Computed values

Cd5S2Te3 (No. 166)
functional: SOGGA
calculated energy gap: 0.00 eV

alpha-nitrogen (No. 205), at 2 gigapascals
functional: SevenNet-l3i5+D3(BJ) (machine-learned potential)
volume per atom: 17.4 Å^3/atom

Cu4CoSn2S7 (C2)
functional: DFT-r2SCAN
remark: not the ground state
E_form: -0.47 eV atom⁻¹

Hg2SiTe4 (No. 121)
functional: MACE-MPA-0 (machine-learned potential)
lowest ω_opt(Γ) (< 0 if imaginary): 36.83 cm-1

P (R-3m)
functional: rVV10
volume per atom: 25.6 Å^3/atom
expt.: P (Cmce): volume 19.03 Å³/atom (293 K, diffraction)

Ag7In (No. 69)
functional: DFT-PBEsol
remark: without LO-TO splitting
highest Γ-point phonon frequency: 167 cm-1

Hg2GeSiAs4 (No. 1)
functional: DFT-r2SCAN
remark: doubtful: it includes the strain energy of another functional's geometry
energy relative to the ordered I-4 structure: 85.95 meV atom⁻¹

Ta2Mo5 (No. 166)
functional: EAM (force field)
elastic stiffness c44: 103.7 GPa
Poisson's ratio from the Hill-averaged bulk and shear moduli: 0.311
longitudinal sound speed in the polycrystalline material: 5.566 km s⁻¹
vt (polycrystal): 2.913 km s⁻¹
θD from elastic constants: 383.3 K